First-principles data

formula; symmetry; functional; result; experiment
CsCeCdSe3; Cmcm; SCAN; volume per atom 34 Å3/atom; volume 32.91 Å³/atom (153 K, diffraction)
rock salt CoO; Fm-3m, no. 225; revTPSS; a 4.226 Å; a = 4.259 Å (rock-salt)